Simulation summary

BaCaMgAs2 (space group Cmc21)
functional: r2SCAN+rVV10
hole effective mass along c: 0.20 m0
b-axis hole mass mh,b: 1.1 m0
a-axis hole mass mh,a: 1.1 m0

C2H5AgN2O5 (space group P21)
functional: r2SCAN+rVV10
volume: 9 Å^3/atom
experimental value: volume = 9.49 Å³/atom (150 K, diffraction)

La5SbS4 (space group I4/mmm)
functional: r2SCAN+rVV10
5d-projected local density of states at the Fermi level per eV per lanthanum atom: 0.66
4f-projected local density of states at the Fermi level per eV per lanthanum atom: 0.16
5s-projected local density of states at the Fermi level per eV per antimony atom: 0.002
5p-projected local density of states at the Fermi level per eV per antimony atom: 0.085
3p-projected local density of states at the Fermi level per eV per sulfur atom: 0.059

Na3H5Se4O16 (space group P-1)
functional: DFT (r2SCAN)
hydrogen 1s occupation number per atom: 0.4
centroid of the occupied H 1s PDOS (E_VBM = 0): -6.85 eV
selenium 4p occupation number per atom: 1.5
centroid of the occupied Se 4p PDOS (E_VBM = 0): -5.13 eV
oxygen 2p occupation number per atom: 4.9
centroid of the occupied O 2p PDOS (E_VBM = 0): -2.06 eV

SmCr2B6 (space group Immm)
functional: DFT (r2SCAN)
modulus of elasticity in shear: 188 GPa
E-modulus: 432 GPa
Poisson coefficient: 0.15
density ρ: 6.28 g/cm^3
inverse volume compressibility: 203 GPa
universal anisotropy: 0.19

NpTeCl (space group Pmmn)
functional: r2SCAN+rVV10
electron effective mass m*: 4.10 m0

Y-Hf-Fe compound YHf2Fe9 (space group R-3m)
functional: DFT (r2SCAN)
principal EFG component Vzz at the Y site: 4.50 ×10²¹ V/m²
electric field gradient asymmetry η at the yttrium nucleus: 0.00
principal EFG component Vzz at the Hf site: 4.45 ×10²¹ V/m²
electric field gradient asymmetry η at the hafnium nucleus: 0.00
Hf quadrupolar coupling magnitude: 363 MHz
maximum hafnium nuclear quadrupole resonance (NQR) frequency: 77.7 MHz

In2Ga4Sn3 (space group C2/m)
functional: DFT (r2SCAN)
DOS at EF with SOC: 0.43 per eV per atom

La-Pt-Al compound La3Pt2Al4 (space group C2/m)
functional: DFT (r2SCAN)
plasma frequency: 2.78 eV
square root of the mean-square Fermi velocity: 2.99 ×10⁵ m/s
resistivity–mean free path product (ρλ): 21.5 ×10⁻¹⁶ Ω m²
minimum plasma energy ħω_p: 1.93 eV
maximum plasma frequency: 3.64 eV
ρλ product along the best axis: 13.3 ×10⁻¹⁶ Ω m²

BiSbTe3 (space group P2_1/m)
functional: r2SCAN+rVV10
tellurium 5s occupation number per atom: 1.9
centroid of the occupied Te 5s PDOS (E_VBM = 0): -10.84 eV
tellurium 5p occupation number per atom: 4.3
centroid of the occupied Te 5p PDOS (E_VBM = 0): -2.33 eV

calcium nickel tantalum oxide Ca2NiTaO6 (space group P2_1/m)
functional: r2SCAN+U
Ta quadrupolar coupling magnitude: 730 MHz
maximum tantalum nuclear quadrupole resonance (NQR) frequency: 151 MHz

Sc-Pd-Pt compound Sc3PdPt2 (space group P-3m1)
functional: DFT (r2SCAN)
bare conduction-electron plasma energy Ep: 5.97 eV
first (lowest) plasmon energy: 11.46 eV
plasmonic FOM (−Re ε/Im ε) at 633 nm: 0.82
opaque-surface solar absorptance α_sol: 36 %
luminous transmittance of a 10 nm thick film: 53 %
width of the photon-energy range with hyperbolic dispersion: 0.00 eV